Simulation summary

Crystal, Symmetry, Method, Result, experiment
Cs2 S1 Se2 Sn2, C2/m, r2SCAN+rVV10, calculated smallest valence-to-conduction band separation at the same k-point 0.82 eV; calculated Eg^SOC 0.64 eV, -
t-LiFeO2, Pna2_1, HSE, calculated smallest valence-to-conduction band separation at the same k-point 4.73 eV, -
LiBi4Nb3O14, C2/c, HSE, "calculated smallest valence-to-conduction band separation at the same k-point 4.06 eV; calculated Eg^SOC 3.77 eV; calculated direct gap Eg,dir with spin-orbit coupling included 3.83 eV", band gap = 3.0 eV (UV-visible spectra)
RbK2Sn2Cl7, Imm2, HSE, "calculated smallest valence-to-conduction band separation at the same k-point 2.99 eV; calculated Eg^SOC 2.88 eV; calculated direct gap Eg,dir with spin-orbit coupling included 2.88 eV", -